Computed values

When MgP4O11 (space group Cmce) is calculated with HSE06, the theoretical band gap Eg is 7.3 eV. We ran r2SCAN on Ca3YbN2I2 (space group P3m1, #156) and found that its theoretical band gap Eg is 0.3 eV. We ran r2SCAN on CaCuZn (space group Imm2) and found that its theoretical band gap Eg is 0.0 eV. We ran HSE06 on FrEuI3 (space group Cmcm, #63) and found that its theoretical band gap Eg is 3.1 eV. We ran HSE06 on Ag3Bi3ZrS8 (space group R-3m) and found that its theoretical band gap Eg is 1.4 eV. When CsBeBr3 (space group C2/m, #12) is calculated with HSE06, the theoretical band gap Eg is 6.2 eV. When Ag3InTiS4 (space group P-43m, #215) is calculated with HSE06, the theoretical band gap Eg is 2.4 eV. We ran r2SCAN on Ce3Y2ThN6 (space group C2/m) and found that its theoretical band gap Eg is 0.0 eV. We ran HSE06 on C14H13Cl2NO3 (space group P-1) and found that its theoretical band gap Eg is 3.3 eV. We ran r2SCAN on CrFeB (space group Ima2) and found that its theoretical band gap Eg is 0.0 eV. When Sc2Cu4Ga3 (space group Cmce, #64) is calculated with r2SCAN, the theoretical band gap Eg is 0.0 eV. When Nd4N2Se3 (space group C2/c, #15) is calculated with r2SCAN (remark: 4f levels left out), the theoretical band gap Eg is 1.7 eV. We ran HSE06 on RaIr4S8 (space group C2/m, #12) and found that its theoretical band gap Eg is 1.5 eV. We ran HSE06 on Rb2HoYS4 (space group P2/m, #10) (remark: 4f levels left out) and found that its theoretical band gap Eg is 3.2 eV. We ran HSE06 on Heusler Pd2TiSn and found that its theoretical band gap Eg is 0.0 eV. We ran GW (G0W0 from HSE06) on Hf2ZrN4 (space group Cmcm, #63) and found that its theoretical band gap Eg is 0.9 eV. When SnSbS2Br (space group P21/m) is calculated with r²SCAN+rVV10, the theoretical band gap Eg is 1.3 eV. When CdBeTe2 (space group Pna2_1, #33) is calculated with HSE06, the theoretical band gap Eg is 2.7 eV. We ran r²SCAN+rVV10 on La7PS5 (space group Cmcm, #63) and found that its theoretical band gap Eg is 0.0 eV. We ran HSE06 on AlVF6 (space group R-3, #148) and found that its theoretical band gap Eg is 3.7 eV. We ran HSE06 on LiBaScCl6 (space group P-31c, #163) and found that its theoretical band gap Eg is 5.7 eV. When CsCOF3 (space group P2_1/c, #14) is calculated with HSE06, the theoretical band gap Eg is 8.0 eV. When NaCuCo2F8 (space group Cmmm, #65) is calculated with HSE06, the theoretical band gap Eg is 0.5 eV. We ran HSE06 on KFeSiO4 (space group P63) and found that its theoretical band gap Eg is 4.6 eV. When Cu5ZnAl4 (space group P4/mmm) is calculated with r2SCAN, the theoretical band gap Eg is 0.0 eV. We ran HSE06 on Cs2TlAgBr6 (space group Fm-3m) and found that its theoretical band gap Eg is 0.0 eV. Experimentally, it has a band gap of 0.95 eV. When Ca2NiO3Br (space group P4/nmm, #129) is calculated with HSE06, the theoretical band gap Eg is 0.0 eV. We ran r2SCAN on RhZnAl3 (space group P2_1/c, #14) and found that its theoretical band gap Eg is 0.0 eV. We ran HSE06 on NiF2 (space group Pbcn, #60) and found that its theoretical band gap Eg is 6.1 eV. In experiments on NiF2 (P42/mnm), the band gap is 9.0 eV. We ran HSE06 on NaLi2YBi2 (space group P-3m1, #164) and found that its theoretical band gap Eg is 0.2 eV. When C40H24S2 (space group P-1, #2) is calculated with HSE06, the theoretical band gap Eg is 1.3 eV. In the lab, C40H24S2 (P-1) shows an optical gap of 1.81 eV (film, UV-vis absorption onset). We ran HSE06 on Ag4P2S7 (space group C2/c) and found that its theoretical band gap Eg is 2.9 eV.